First-principles data

HSE06 gives HgTe in P3<sub>2</sub>21, #154 ((11-20)-plane biaxial strain: +1%) (remark: without LO-TO splitting) a maximum zone-center phonon frequency (no LO-TO splitting) of 184 cm-1. In the lab, HgTe (zinc blende, F-43m) shows a highest zone-centre phonon of 116 cm⁻¹ (film, 1.5 K, resonant Raman scattering). PBE0 predicts that MgHg<sub>3</sub>SeTe<sub>3</sub> in R3m, #160 has a calculated bandgap energy of 0.73 eV. PBEsol predicts that RhIr2 in P-3m1 has an average volume per atom of 13.9 Å3/atom. HSE06 gives Hf<sub>2</sub>In<sub>2</sub>N in R-3m, #166 (remark: without LO-TO splitting) a maximum zone-center phonon frequency (no LO-TO splitting) of 529 cm-1. HSE03 gives Ga<sub>3</sub>AlBAs<sub>5</sub> in Imm2, #44 a calculated lowest direct band-gap energy E<sub>dir</sub> of 1.113 eV. PBEsol predicts that GaAlInB<sub>2</sub>N<sub>5</sub> in Cm, #8 ((001)-plane biaxial strain: -0.8%) has a lowest optical-branch frequency at the BZ center (negative for an imaginary mode) of 113.9 cm-1, an average electronic part of the relative permittivity of 5.947 and an isotropically averaged refractive index n(λ → ∞) of 2.439. r2SCAN gives Ba<sub>2</sub>N<sub>2</sub>H in C2/c, #15 ((001)-plane biaxial strain: -2%) a longest N–neighbour distance in the first coordination sphere of 1.278 Å and a strain component in the direction normal to (001) of 1.333 %. HSE06 gives CrAg<sub>5</sub> in Cmmm, #65 an E<sub>form</sub> of 0.05 eV atom⁻¹. r2SCAN gives FePtNi<sub>10</sub> in C2/m, #12 a near-Fermi-level density of states (DOS, window half-width ≈ 0.4 eV) of 0.950 states/eV per atom, a spin polarization ratio near the Fermi energy of -69.70 %, a maximum phonon frequency at Γ (simulation cell) of 287.4 cm-1, a maximum spin magnetic moment on a single atom of 3.247 μ_B and a ΔE<sub>mix</sub> vs. Cmmm FeNi<sub>5</sub> and Cmmm PtNi<sub>5</sub> of 8.152 meV per atom. PBEsol predicts that YInN<sub>2</sub> in P3m1, #156 has an average volume per atom of 16.5 Å3/atom. MEAM (force field) predicts that TiNi<sub>5</sub> in Cmmm, #65 ([001] axis strained uniaxially by -1%) has a strain energy per atom of 0.709 meV per atom and a uniaxial stress (tension positive) of -1.962 GPa. HSE06@PBE gives Mg<sub>3</sub>ZnO<sub>4</sub> in P-43m, #215 a calculated bandgap energy of 4.46 eV. r2SCAN gives chalcopyrite ZnSiP<sub>2</sub> in I-42d, #122 (at a pressure of 5 GPa) (remark: without LO-TO splitting) a maximum zone-center phonon frequency (no LO-TO splitting) of 519 cm-1. Experiment gives ZnSiP2 (I-42d) at ambient pressure a highest zone-centre phonon of 494 cm⁻¹ (optical phonon spectroscopy). MN12-SX predicts that Li<sub>6</sub>S<sub>2</sub>Se in I4/mmm, #139 ((001)-plane biaxial strain: +1.5%) has a calculated lowest direct band-gap energy E<sub>dir</sub> of 4.203 eV. HSE06 gives CdZnPb<sub>2</sub>Sb<sub>4</sub> in I-4, #82 an E<sub>form</sub> of -0.01 eV atom⁻¹. r2SCAN gives La<sub>6</sub>InSn<sub>3</sub> in Pmm2, #25 (remark: doubtful: it relaxed to a cell whose proportions differ from the given one's by over 8%) an E<sub>form</sub> of -0.72 eV atom⁻¹.